SmAgPb (P63mc, hexagonal)
functional: HISS
remark: doubtful
electronic density of states near the Fermi level (within about 0.2 eV): 0.488 states/eV per atom

ScCuIn (P-62m)
functional: HISS
calculated band gap: 0.00 eV

NiAlS2 (I-42d), (110) surface, 5.5 Å film
functional: DFT (LDA)
electronic density of states near the Fermi level (within about 0.2 eV): 0.682 states/eV per atom
degree of spin polarisation around EF: -68.48 %
maximum local spin moment: 0.704 μ_B

CdAlSbSe (R3m), (11-20) surface, 10.8 Å film
functional: DFT-r2SCAN
calculated Eg^dir: 1.575 eV

Pd3NiSe4 (P42/m), neutral Se vacancy, 32-atom cell
functional: DFT-r2SCAN
remark: doubtful: the average over energy may be far from the value at the Fermi level itself, and can even change the other way
electronic density of states near the Fermi level (within about 0.4 eV): 0.308 states/eV per atom

SnAs2Te4 (C2/m, monoclinic)
functional: rev-vdW-DF2
cell volume per atom: 29.2 Å^3/atom

Hf3N4 (C2/m, monoclinic)
functional: DFT-PBEsol
calculated largest eigenvalue gap in the neighborhood of the Fermi level: 0.884 eV
calculated energy gap between occupied and unoccupied states: 0.884 eV
measured: Hf3N4 (I-43d): band gap 1.8 eV (at an unstated temperature, by x-ray absorption and emission)

Na2MnSiSe4 (P-4, tetragonal)
functional: evGW0@r2SCAN
calculated largest eigenvalue gap in the neighborhood of the Fermi level: 3.474 eV
calculated energy gap between occupied and unoccupied states: 3.474 eV

RbScHgF6 (P312)
functional: SOGGA
incompressibility: 27 GPa

(100)-oriented Y2Zn2Al surface (P4/mbm, tetragonal), 13.8 Å film
functional: DFT-PBEsol
workfunction: 3.02 eV

Ru2Rh3Co5 (P3m1, trigonal), iron substituting for cobalt (Fe_{Co}) (site 5 of 5), 20% Fe
functional: OFR2
electronic density of states near the Fermi level (within about 0.4 eV): 1.160 states/eV per atom
degree of spin polarisation around EF: -14.00 %
net μ_spin per cell: 9.934 μ_B
maximum local spin moment: 2.585 μ_B

MgLaCuGa (F-43m, cubic)
functional: DFT (LDA)
electronic density of states near the Fermi level (within about 0.4 eV): 0.417 states/eV per atom